DFT results

We ran PBEsol on aluminum nitride (space group #225) (under uniaxial strain of +2% in the [111] direction) and found that its mean atomic volume is 8 Å³/atom. When unstrained AlN (P63mc) is measured, the volume is 10.43 Å³/atom (diffraction).
We ran PBEsol on CoNi2Sn6 (space group I4/mmm) (-1.6% biaxial strain in the (001) plane) and found that its mean atomic volume is 19 Å³/atom.